Calculated properties

GGA-PBEsol run on MgInBr2Cl (space group P4/mmm) finished: volume = 26.9 Å³/atom
r2SCAN+D3(BJ)+SOC run on Hf3Ta3Sn2 (space group R32, No. 155) finished: density of states within about 0.4 eV of the Fermi level = 1.046 states/eV per atom, energy of mixing from Hf3Sn and Ta3Sn in the Pm-3n structure = 55.23 meV/atom
GGA-PBEsol run on Ga2Al2In3P7 (space group Imm2, No. 44) finished: volume = 22.3 Å³/atom
r2SCAN meta-GGA run on Zn2SnGeSb4 (space group I-4) finished: density = 5.597 g/cm³, mean distance to the nearest neighbour = 2.661 Å, lattice constant a = 6.216 Å, lattice constant c = 12.43 Å, mean distance from the Sb site to its 4 nearest neighbours = 2.693 Å
SevenNet-0 (machine-learned potential) run on Ba2MgCdPt4In2 (space group C222) finished: volume = 24.3 Å³/atom
r2SCAN meta-GGA run on Cs2Y2S3Te (space group P3m1, No. 156), biaxial ε_∥ = -1.5%, (0001) plane finished: lowest optical phonon at the zone centre (negative if imaginary) = 38.93 cm⁻¹, mean electronic relative permittivity = 5.169, long-wavelength refractive index (mean over directions) = 2.273
r2SCAN+D3(BJ) run on BiAlSb2S6 (space group R3m) finished: formation energy = -0.54 eV/atom
r2SCAN+D3(BJ) run on LaCu4In (space group F-43m), +1% biaxial strain in the (001) plane finished: volume = 16.4 Å³/atom
SevenNet-0 (machine-learned potential) run on Ga5P3Sb2 (space group R3m, No. 160), +1.6% uniaxial deformation along [11-20] finished: volume = 24.0 Å³/atom
WC run on Pt2AgGa2 (space group P-3m1, No. 164), fixed Pt2ZnGa2 cell finished: calculated band gap = 0.00 eV
HSE06 hybrid DFT run on ZrNi2Al (space group P63/mmc, No. 194) finished: density of states within about 0.2 eV of the Fermi level = 0.541 states/eV per atom
r2SCAN+D3(BJ) run on n = 3 Ruddlesden–Popper Sr4Ti3O10, biaxial ε_∥ = -0.5%, (001) plane finished: energy relative to the unstrained cell = 0.686 meV/atom, mean in-plane stress, positive in tension = -1.776 GPa
DFT-LDA run on hcp Zn (space group P63/mmc), started as Cmcm finished: volume = 13.2 Å³/atom; vs experiment: volume = 15.21 Å³/atom (diffraction)
rigid-ion Morse (force field) run on zirconium titanate (space group C2, No. 5) (remark: doubtful) finished: volume = 12.9 Å³/atom
vdW-DF-cx run on KAuH2 (space group Immm) (remark: without LO-TO splitting) finished: highest zone-center phonon frequency = 1261 cm-1
r2SCAN meta-GGA run on BaPdSiGe2 (space group I4mm, No. 107) (remark: without LO-TO splitting) finished: highest zone-center phonon frequency = 266 cm-1